At the PET-MAD-S 1.6 (machine-learned potential) level, cubic BF4InS (space group F-43m, cubic) (remark: without LO-TO splitting) shows a highest zone-center phonon frequency of 1048 cm-1. At the PET-OMat-S (machine-learned potential) level, CrNbS4 (space group Cmmm) (remark: without LO-TO splitting) shows a highest zone-center phonon frequency of 389 cm-1. According to DFT (PBEsol), rhombohedral ordered Mg0.5Zn0.5O (space group R-3m, rhombohedral) (remark: without LO-TO splitting) has a highest zone-center phonon frequency of 535 cm-1. According to MACE-MPA-0 (machine-learned potential), monoclinic InO2ScSe (space group P2/m, monoclinic) (remark: without LO-TO splitting) has a highest zone-center phonon frequency of 583 cm-1. At the MACE-MPA-0 (machine-learned potential) level, monoclinic Ge2Ni3PdSi2 (space group Pm, monoclinic) (remark: without LO-TO splitting) shows a highest zone-center phonon frequency of 370 cm-1. According to SevenNet-l3i5 (machine-learned potential), tetragonal NaO6Ru2Sc (space group I-42m, tetragonal) (remark: without LO-TO splitting) has a highest zone-center phonon frequency of 698 cm-1. According to MACE-MPA-0 (machine-learned potential), orthorhombic Hg4PbSe5 (space group Imm2, orthorhombic) (remark: without LO-TO splitting) has a highest zone-center phonon frequency of 151 cm-1. According to MACE-MPA-0 (machine-learned potential), MnRuNiGe (space group F-43m) (remark: without LO-TO splitting) has a highest zone-center phonon frequency of 221 cm-1. Experiment gives HfO2 (monoclinic, P21/c) a highest zone-centre phonon of 774 cm⁻¹ (highest Raman-active mode, Raman spectroscopy). At the WC level, tetragonal hafnia (remark: without LO-TO splitting) shows a highest zone-center phonon frequency of 669 cm-1. According to DFT (PBE), trigonal ordered GaP0.5As0.5 (space group P3m1, trigonal) (under 4.5 GPa) (remark: without LO-TO splitting) has a highest zone-center phonon frequency of 370 cm-1. Experimentally, CdS (F-43m) has a highest zone-centre phonon of 246 cm⁻¹ (film, 4.1 nm, 100 K, in situ resonant Raman). At the DFT (PBE) level, wurtzite CdS (space group P63mc) (+1.5% biaxial strain in the (0001) plane, other dimensions held) (remark: without LO-TO splitting) shows a highest zone-center phonon frequency of 270 cm-1. At the SevenNet-0 (machine-learned potential) level, monoclinic CoGe2Ni3Si2 (space group Pm, monoclinic) (remark: without LO-TO splitting) shows a highest zone-center phonon frequency of 351 cm-1.